Benchmark for szomolnokite (FeSO4·H2O) (C2/c)

Highest zone-center phonon (calculated without LO-TO splitting). Calculations give 3429 cm⁻¹ with r2SCAN+U. Measurements give 3368 cm⁻¹ (powder, 295 K, Raman) and 3391 cm⁻¹ (powder, 295 K, FTIR transmission in KBr).

Formation energy. Calculations give -1.233 eV/atom with MS2, -1.164 eV/atom with DFT-PBE, -1.202 eV/atom with vdW-DF-cx, -1.354 eV/atom with DFT-r2SCAN, -1.254 eV/atom with optB88-vdW, -1.424 eV/atom with DFT-HSE06, -1.542 eV/atom with r2SCAN0, -1.389 eV/atom with r2SCAN+D4, -1.433 eV/atom with r2SCANh, -1.585 eV/atom with PBE+U, -1.421 eV/atom with DFT (LDA), -1.24 eV/atom with DFT-PBEsol, -1.428 eV/atom with PBE0 and -1.234 eV/atom with rVV10. Measurements give -297.3 kcal/mol for FeSO4(H2O), or -1.432 eV/atom (formation enthalpy, szomolnokite) and -1243.7 kJ/mol for FeSO4(H2O), or -1.4322 eV/atom (formation enthalpy, 298 K).

Néel temperature. Calculations give 21 K with r2SCAN+U. Experiment gives 29.6 K (szomolnokite, magnetic order-disorder transition, Mössbauer spectroscopy).

Bulk modulus. Calculations give 45.6 GPa with PBEsol, Reuss's bound at 300 K, on the crystal relaxed again in that, 49.9 GPa with LAK, Reuss's bound, as under hydrostatic pressure, 46.7 GPa with PBEsol, Reuss's bound, as under hydrostatic pressure, 50.8 GPa with DFT-r2SCAN, 52 GPa with DFT-PBEsol, 47.9 GPa with DFT-HSE06, 50.1 GPa with rVV10, Reuss's bound, as under hydrostatic pressure, 52.2 GPa with r2SCANh, 37.5 GPa with RPBE, 41.3 GPa with BLYP, 46.4 GPa with r2SCAN, Reuss's bound, as under hydrostatic pressure, 49.7 GPa with optB88-vdW, Reuss's bound, as under hydrostatic pressure, 43.8 GPa with PBE0, Reuss's bound, as under hydrostatic pressure and 45.2 GPa with vdW-DF2, Reuss's bound, as under hydrostatic pressure. In the lab it is 45.2 GPa (high-pressure XRD) and 45 GPa (high-pressure diffraction).

Volume. Calculations give 10.33 Å³/atom with r2SCAN+U, at 300 K with vibrations, 10.44 Å³/atom with DFT-HSE06, 10.16 Å³/atom with PBEsol, at 300 K with vibrations, on the crystal relaxed again in that, 10.49 Å³/atom with revTPSS, 11.22 Å³/atom with revPBE, 10.8 Å³/atom with PBE+U, 10.15 Å³/atom with optB88-vdW, 10.85 Å³/atom with BEEF-vdW, 10.07 Å³/atom with DFT-PBEsol, 10.1 Å³/atom with r2SCANh, 9.44 Å³/atom with DFT (LDA), 10.19 Å³/atom with LAK, 10.13 Å³/atom with DFT-r2SCAN and 10.42 Å³/atom with PBE0. In the lab it is 10.12 Å³/atom (193 K, diffraction), 10.12 Å³/atom (298 K, diffraction), 10.12 Å³/atom (diffraction) and 10.10 Å³/atom (113 K, diffraction).

Density. Calculations give 3.09 g/cm³ with DFT-r2SCAN, 3.11 g/cm³ with DFT-PBEsol and 3.07 g/cm³ with r2SCAN+U. Experiment gives 3.08 g/cm³ (szomolnokite, from X-ray cell), 2.97 g/cm³ (monoclinic) and 3 g/cm³ (monoclinic, 298 K).